Simulation summary

Task: estimate the r²SCAN result for B2 MgAg [Pm-3m, No. 221].
Answer: volume 18.0 Å³/atom
In the lab, it shows a volume of 16.85 Å³/atom (diffraction).

Q: What does GGA-PBE give for Pd4AuCuSn2 [Amm2, No. 38] (remark: doubtful: it includes the strain energy of another functional's geometry)?
A: The formation energy is -0.32 eV/atom.

Q: What does GGA-PBE give for scandium niobate [P-4m2, No. 115]?
A: The theoretical smallest direct gap is 2.142 eV.
In the lab, ScNbO4 (monoclinic wolframite-type, P2/c) shows a band gap of 4.8 eV (powder, UV-vis diffuse reflectance).

Task: estimate the GGA-PBEsol result for orthorhombic chromium monoboride (ε_biax = -1.6% in the (001) plane).
Answer: lattice constant a 2.846 Å, lattice constant b 7.650 Å, lattice constant c 2.921 Å, density 6.560 g/cm³, mean distance to the nearest neighbour 1.950 Å and shortest distance from Cr to its first shell of neighbours 2.131 Å
Measurements on CrB (Cmcm) find a = 2.969, b = 7.858, c = 2.932 Å (diffraction, on the paper's own axes). Measurements on unstrained CrB (Cmcm) find a density of 6.14 g/cm³.

Q: What does r²SCAN give for pyrochlore indium germanate (ε_biax = -0.5% in the (110) plane)?
A: The electron effective mass is 0.23 m_e.

Task: estimate the SCAN result for Al2BP3 [P3m1, No. 156] (fixed Ga2BP3 cell).
Answer: electron effective mass 0.35 m_e

Q: What does PET-OMAD-S (machine-learned potential) give for Pb4SeSTe2 [P4/mmm]?
A: The lowest optical phonon at the zone centre (negative if imaginary) is -80.63 cm⁻¹.

Q: What does PET-MAD-S 1.6 (machine-learned potential) give for HfZr2TiO8 [Pm] (-1.2% biaxial strain in the (001) plane)?
A: The volume is 11.2 Å³/atom.

Q: What does LDA give for rock-salt SnSe [Fm-3m] (remark: doubtful: it includes the strain energy of another functional's geometry)?
A: The formation energy is -0.41 eV/atom.
As measured, SnSe (Pnma) has a formation enthalpy of -89.96 kJ/mol.

Task: estimate the PBEsol+U result for La2FeScO6 [P4/mmm].
Answer: volume 12.0 Å³/atom

Task: estimate the LDA result for SrAl2TiO6 [I-42m, No. 121].
Answer: volume 9.5 Å³/atom

Q: What does GGA-PBEsol give for WC-type niobium nitride [P-6m2, No. 187] (ε_biax = -1% in the (0001) plane)?
A: The density of states within about 0.2 eV of the Fermi level is 0.111 states/eV per atom, the energy relative to the unstrained cell is 5.452 meV/atom and the mean in-plane stress, positive in tension is -8.007 GPa.

Task: estimate the GGA-PBE result for ZrNb2MoN4 [Cm, No. 8] (ε_biax = +3% in the (100) plane).
Answer: volume 11.5 Å³/atom

Task: estimate the SevenNet-l3i5 (machine-learned potential) result for Os4GeSi3 [R3, No. 146].
Answer: elastic constant C44 52.08 GPa, Poisson's ratio (Hill average) 0.338, longitudinal speed of sound in a polycrystal 4.209 km/s, transverse speed of sound in a polycrystal 2.082 km/s and elastic Debye temperature 288.9 K

Q: What does rev-vdW-DF2 give for a freestanding sheet of CdZnCl4?
A: The ionization potential is 8.06 eV.

Task: estimate the GGA-PBE result for Ti2MnPd20C6 [Fm-3m, No. 225].
Answer: formation energy 0.23 eV/atom

Q: What does MACE-MPA-0 (machine-learned potential) give for HfTiGe2 [Pmma] (+0.75% biaxial strain in the (001) plane)?
A: The volume is 17.7 Å³/atom.

Q: What does r²SCAN give for YScAlN3 [Imm2, No. 44]?
A: The formation energy is -1.64 eV/atom.

Q: What does GGA-PBE give for TiNbO4 [Pmn21, No. 31] (remark: doubtful)?
A: The density of states within about 0.4 eV of the Fermi level is 0.443 states/eV per atom.

Task: estimate the GGA-PBEsol result for GaScB2N4 [Cm, No. 8] (fixed GaAlB2N4 cell).
Answer: lowest optical phonon at the zone centre (negative if imaginary) 101.6 cm⁻¹, mean electronic relative permittivity 6.566 and long-wavelength refractive index (mean over directions) 2.562

Task: estimate the GGA-PBEsol result for BaSrHf2O6 [P4/mmm, No. 123] (ε_biax = -1% in the (100) plane).
Answer: volume 13.8 Å³/atom

Q: What does GGA-PBE give for BaSr2Ti3O9 [P-3m1, No. 164]?
A: The theoretical band gap is 1.82 eV.

Q: What does GGA-PBEsol give for CaZrTe3 [P63/mmc] (remark: doubtful)?
A: The density of states within about 0.2 eV of the Fermi level is 0.454 states/eV per atom.

Q: What does optB86b-vdW+U give for MnHg2Te3 [Cm, No. 8] (under +4.5% shear between [010] and [001])?
A: The largest spin moment on one atom is 4.415 μB.